Simulation summary

- KSr$_{3}$Nb$_{4}$O$_{12}$ in Im$\bar{3}$m, (100)-oriented surface: r2SCAN surface energy 1.22 J/m2
- BaCaFeN$_{2}$ in C2/m: HSE06 computed least direct gap 1.73 eV
- lanthanum gallium garnet in Ia$\bar{3}$d: r²SCANh magnetic moment 0.00 μB/atom
- ZnAlPSe in R3m: r2SCAN computed band gap 2.49 eV
- Zr3SnO8 in P-43m: r2SCAN density 6.41 g/cm³, energy above competing phases 48 meV/atom, cohesive energy 6.81 eV/atom
- FeTa2O6 in P42/mnm, (111) surface: r2SCAN surface energy 1.24 J/m2
- Dy$_{3}$Ga$_{4}$ in Immm: r2SCAN (remark: 4f moments left out; the magnetic order is undecided) magnetic moment 0.09 μB/atom
- Pd5Al2 in Cccm: r2SCAN magnetic moment 0.00 μB/atom
- Ba$_{3}$Co$_{2}$O$_{9}$ in R$\bar{3}$c: r2SCAN largest atomic moment 1.50 μB, magnetisation 0.00 T, lead of parallel spins over the best other order -43 meV per magnetic atom
- Nb$_{7}$B$_{4}$C$_{4}$ in Immm: r2SCAN formation energy -0.76 eV/atom
- rock-salt tin antimonide: r2SCAN shear modulus 33 GPa, Young's modulus 82 GPa
- TlBiP$_{2}$Se$_{6}$ in P2$_{1}$/c: r²SCAN+rVV10 volume 26.7 Å³/atom [expt.: volume 26.17 Å³/atom (293 K, diffraction)]
- In$_{2}$GeTe in I$\bar{4}$2d: HSE06+D3 computed least direct gap 0.65 eV, density 5.71 g/cm³, energy above competing phases 47 meV/atom
- CaCd2O3 in Cmcm: AMSET without the carriers' screening of phonons (r²SCAN's bands fitted to HSE06's, with spin-orbit coupling) mobility of holes at 900 K by AMSET 2 cm²/(V s), peak power factor with holes at 900 K by AMSET 8.9 μW/(cm K²), Seebeck coefficient with 10¹⁹ holes per cm³ at 900 K by AMSET 573 μV/K, peak figure of merit with holes at 900 K for an assumed lattice 0.59, mobility of holes at 900 K by AMSET along the second-best axis 0.0 cm²/(V s), rate at which polar phonons scatter holes in the pure crystal at 900 K 707.9 per ps
- manganese gallate in Fd$\bar{3}$m: r²SCAN+U density 5.68 g/cm³, energy above competing phases -48 meV/atom
- B1 rubidium fluoride: r²SCAN0 (remark: without LO-TO splitting) highest zone-center phonon 160 cm-1 [expt.: highest zone-centre phonon 156 cm⁻¹ (far-infrared reflection)]
- Na2ZnGe in Cmcm: r2SCAN volume 22.8 Å³/atom [expt.: volume 23.45 Å³/atom (167 K, diffraction)]
- ScIrSi in Pnma: PBEsol resistivity at 300 K of a square wire 8 nm wide 82.3 μΩ cm
- W$_{5}$N$_{6}$ in P6$_{3}$/mcm, (10$\bar{1}$3)-oriented surface: r2SCAN surface energy 2.13 J/m2
- LuTa$_{3}$O$_{9}$ in P2$_{1}$/m, (102)-oriented surface: r²SCAN+rVV10 surface energy 1.30 J/m2
- ErBiO$_{3}$ in Pnma, temperature: 300, mass of: Er, mass: 88.9: Boltzmann equation in r²SCAN, with Er's mass set to 88.9 share of the lattice thermal conductivity that is tunnelling between modes at 300 K by the Boltzmann equation in r2SCAN, with one element's mass changed 8.59 %, share of the heat-carrying phonons' scattering that is by four-phonon collisions at 300 K by the Boltzmann equation in r2SCAN, with one element's mass changed 9.6 %, free path beyond which half of the heat is carried at 300 K by the Boltzmann equation in r2SCAN, with one element's mass changed 30.5 nm, lattice thermal conductivity along a at 300 K by the Boltzmann equation in r2SCAN, with one element's mass changed 4.49 W/(m K), lattice thermal conductivity along b at 300 K by the Boltzmann equation in r2SCAN, with one element's mass changed 4.29 W/(m K), lattice thermal conductivity along c at 300 K by the Boltzmann equation in r2SCAN, with one element's mass changed 4.94 W/(m K)
- GeAs$_{2}$S$_{6}$ in R3: r²SCAN+rVV10 hole mass in the heaviest direction 3.00 mₑ, holes' distance to the next band at their edge 0.43 eV, holes' least distance to the next band, among the states near their edge 0.32 eV, distance from the holes' edge to the other spin's 0.00 eV
- Mo$_{2}$SBr$_{2}$ in Cmcm: r²SCAN+rVV10 computed band gap 1.20 eV [expt.: band gap 1.64 eV (single crystal, 298 K, cleaved surface, p-type, scanning tunneling spectroscopy)]
- dolomite-type MgSn(BO$_{3}$)$_{2}$: BSE on r²SCAN linear dichroism of the O K edge 2.25 Mb, depth of the O K edge's first peak under the conduction band by the Bethe-Salpeter equation 1.7 eV